Calculations on Hg3ZnS2Se2 in Cmm2, #35 with r2SCAN yield an E_onset (α = 10 μm⁻¹) of 1.931 eV, a reflectance at 589 nm of 28.55 %, an index of refraction at 589 nm of 3.174, an index of refraction at 193 nm of 2.026 and an extinction coefficient at 193 nm of 1.399.
Calculations on V2MoO8 (vanadium molybdenum oxide) in Cmm2, #35 with HSE06 yield an E_onset (α = 10 μm⁻¹) of 3.486 eV, a reflectance at 589 nm of 19.05 %, an index of refraction at 589 nm of 2.549, an extinction coefficient at 589 nm of 0.000, an index of refraction at 193 nm of 1.736 and an extinction coefficient at 193 nm of 1.324.
Calculations on CrRuP in Pnma (at 2.5 GPa) with HSE06 yield an E_onset (α = 10 μm⁻¹) of 1.212 eV, a reflectance at 589 nm of 54.20 %, an index of refraction at 589 nm of 4.947, an extinction coefficient at 589 nm of 2.799, an index of refraction at 193 nm of 1.961 and an extinction coefficient at 193 nm of 1.998.
Calculations on AlB2As3 in P63mc, #186 with HSE06 yield an E_onset (α = 10 μm⁻¹) of 3.328 eV, a reflectance at 589 nm of 28.49 %, an index of refraction at 589 nm of 3.289, an extinction coefficient at 589 nm of 0.028, an index of refraction at 193 nm of 2.464 and an extinction coefficient at 193 nm of 3.539.
Calculations on CuC2N3 in Cmcm, #63 (shear strain of +2.4% between the [001] and [100] directions) with DD-RSH-CAM yield an E_onset (α = 10 μm⁻¹) of 5.106 eV, a reflectance at 589 nm of 10.73 %, an index of refraction at 589 nm of 1.974, an extinction coefficient at 589 nm of 0.000, an index of refraction at 193 nm of 2.195 and an extinction coefficient at 193 nm of 0.958.
Calculations on Zn2Cd2S2SeTe in Fmm2, #42 with HSE06 yield an E_onset (α = 10 μm⁻¹) of 3.349 eV, a reflectance at 589 nm of 21.01 %, an index of refraction at 589 nm of 2.683, an extinction coefficient at 589 nm of 0.147, an index of refraction at 193 nm of 2.651 and an extinction coefficient at 193 nm of 2.046.
With r2SCAN, we obtain for paraelectric PbBi2Ta2O9 an E_onset (α = 10 μm⁻¹) of 3.960 eV, a reflectance at 589 nm of 19.40 %, an index of refraction at 589 nm of 2.574, an extinction coefficient at 589 nm of 0.000, an index of refraction at 193 nm of 2.385 and an extinction coefficient at 193 nm of 1.909.
Calculations on Zn2Cd2SSe3 in P-421m, #113 with HSE06 yield an E_onset (α = 10 μm⁻¹) of 3.535 eV, a reflectance at 589 nm of 19.88 %, an index of refraction at 589 nm of 2.609, an extinction coefficient at 589 nm of 0.038, an index of refraction at 193 nm of 2.814 and an extinction coefficient at 193 nm of 1.825.
With r2SCAN, we obtain for Ga2SiSe in I-42d, #122 (shear strain of +1.5% between the [100] and [001] directions) an E_onset (α = 10 μm⁻¹) of 2.065 eV, a reflectance at 589 nm of 40.69 %, an index of refraction at 589 nm of 4.450, an extinction coefficient at 589 nm of 0.556, an index of refraction at 193 nm of 1.308 and an extinction coefficient at 193 nm of 2.565.
With PBEsol, we obtain for KAgPtF6 (potassium silver platinum fluoride) in P312, #149 (+1% (0001) biaxial strain) an E_onset (α = 10 μm⁻¹) of 2.167 eV, a reflectance at 589 nm of 14.00 %, an index of refraction at 589 nm of 2.159, an extinction coefficient at 589 nm of 0.251, an index of refraction at 193 nm of 2.429 and an extinction coefficient at 193 nm of 0.096.
With r²SCAN+D3(BJ), we obtain for B3N2P in Fmm2 (at 2 GPa) an E_onset (α = 10 μm⁻¹) of 2.499 eV, a reflectance at 589 nm of 26.64 %, an index of refraction at 589 nm of 3.134, an extinction coefficient at 589 nm of 0.012, an index of refraction at 193 nm of 1.685 and an extinction coefficient at 193 nm of 0.939.
With PBEsol, we obtain for MgZnGa2Al2O8 in Imm2, #44 (biaxially strained by -1.5% in the (001) plane, cell otherwise fixed) an E_onset (α = 10 μm⁻¹) of 4.841 eV, a reflectance at 589 nm of 10.08 %, an index of refraction at 589 nm of 1.931, an extinction coefficient at 589 nm of 0.000, an index of refraction at 193 nm of 2.102 and an extinction coefficient at 193 nm of 0.350.
Calculations on LiKPb2Cl6 (lithium potassium lead chloride) in R3, #146 (cell parameters taken from LiAgPb2Cl6) with PBEsol yield an E_onset (α = 10 μm⁻¹) of 3.737 eV, a reflectance at 589 nm of 14.44 %, an index of refraction at 589 nm of 2.226, an extinction coefficient at 589 nm of 0.000, an index of refraction at 193 nm of 1.401 and an extinction coefficient at 193 nm of 1.092.
With DD-PBE0, we obtain for Na3ScF6 in Fm-3m an E_onset (α = 10 μm⁻¹) of 12.07 eV, a reflectance at 589 nm of 1.628 %, an index of refraction at 589 nm of 1.292, an extinction coefficient at 589 nm of 0.000, an index of refraction at 193 nm of 1.328 and an extinction coefficient at 193 nm of 0.000. In experiments on Na3ScF6 (β, P21/c), the refractive index is 1.368 (at 589 nm, in the basal plane).
Calculations on Ag3NbSe3Te in R3m, #160 with DD-RSH-CAM yield an E_onset (α = 10 μm⁻¹) of 3.187 eV, a reflectance at 589 nm of 19.92 %, an index of refraction at 589 nm of 2.612, an extinction coefficient at 589 nm of 0.000, an index of refraction at 193 nm of 1.524 and an extinction coefficient at 193 nm of 1.226.
With HSE06, we obtain for W3MoO12 in I4mm an E_onset (α = 10 μm⁻¹) of 2.619 eV, a reflectance at 589 nm of 20.70 %, an index of refraction at 589 nm of 2.669, an index of refraction at 193 nm of 1.513 and an extinction coefficient at 193 nm of 1.809.
Calculations on SrAsH in R3m, #160 (-0.75% (0001) biaxial strain) with r²SCAN+rVV10 yield an E_onset (α = 10 μm⁻¹) of 2.123 eV, a reflectance at 589 nm of 28.95 %, an index of refraction at 589 nm of 3.263, an extinction coefficient at 589 nm of 0.444, an index of refraction at 193 nm of 2.024 and an extinction coefficient at 193 nm of 1.925.
With HSE06, we obtain for PbTiO3 (lead titanium oxide) in R3m, #160 (cell parameters taken from PbHfO3) an E_onset (α = 10 μm⁻¹) of 4.196 eV, a reflectance at 589 nm of 18.43 %, an index of refraction at 589 nm of 2.505, an extinction coefficient at 589 nm of 0.000, an index of refraction at 193 nm of 2.239 and an extinction coefficient at 193 nm of 1.479. When unstrained PbTiO3 (tetragonal, P4mm) is measured, the refractive index is 2.75 (at 589 nm).
Calculations on Mg2GeO4 in C2/m, #12 (cell parameters taken from Mg2SnO4) with r2SCAN (remark: doubtful: a control may not isolate what it is meant to, or may not be quite as described) yield an E_onset (α = 10 μm⁻¹) of 4.771 eV, a reflectance at 589 nm of 8.398 %, an index of refraction at 589 nm of 1.816, an index of refraction at 193 nm of 1.982 and an extinction coefficient at 193 nm of 0.363. As measured, unstrained Mg2GeO4 (Fd-3m) has a refractive index of 1.769 (powder, at 589 nm, grain immersion in white light).
With r2SCAN, we obtain for MgAsP in C222, #21 (shear strain of +0.75% between the [001] and [010] directions) an E_onset (α = 10 μm⁻¹) of 2.365 eV, a reflectance at 589 nm of 33.10 %, an index of refraction at 589 nm of 3.702, an extinction coefficient at 589 nm of 0.160, an index of refraction at 193 nm of 1.587 and an extinction coefficient at 193 nm of 2.549.
With PBEsol, we obtain for BaVSbO6 in P312, #149 (cell parameters taken from BaTaSbO6) an E_onset (α = 10 μm⁻¹) of 2.415 eV, a reflectance at 589 nm of 21.88 %, an index of refraction at 589 nm of 2.739, an extinction coefficient at 589 nm of 0.208, an index of refraction at 193 nm of 1.609 and an extinction coefficient at 193 nm of 0.782.
Calculations on Rb2Al2Se3S in Pm, #6 with PBEsol yield an E_onset (α = 10 μm⁻¹) of 3.844 eV, a reflectance at 589 nm of 13.81 %, an index of refraction at 589 nm of 2.183, an extinction coefficient at 589 nm of 0.000, an index of refraction at 193 nm of 2.030 and an extinction coefficient at 193 nm of 1.797.
With DD-PBE0, we obtain for CsRbK2Sr4Bi4 in I4mm (+1.6% biaxial strain in the (001) plane) an E_onset (α = 10 μm⁻¹) of 2.125 eV, a reflectance at 589 nm of 28.63 %, an index of refraction at 589 nm of 3.234, an extinction coefficient at 589 nm of 0.445, an index of refraction at 193 nm of 1.032 and an extinction coefficient at 193 nm of 1.157.
Calculations on Bi2VAsO8 in I-4, #82 (cell parameters taken from Y2VAsO8) with r2SCAN yield an E_onset (α = 10 μm⁻¹) of 2.589 eV, a reflectance at 589 nm of 21.38 %, an index of refraction at 589 nm of 2.720, an extinction coefficient at 589 nm of 0.000, an index of refraction at 193 nm of 2.430 and an extinction coefficient at 193 nm of 1.297.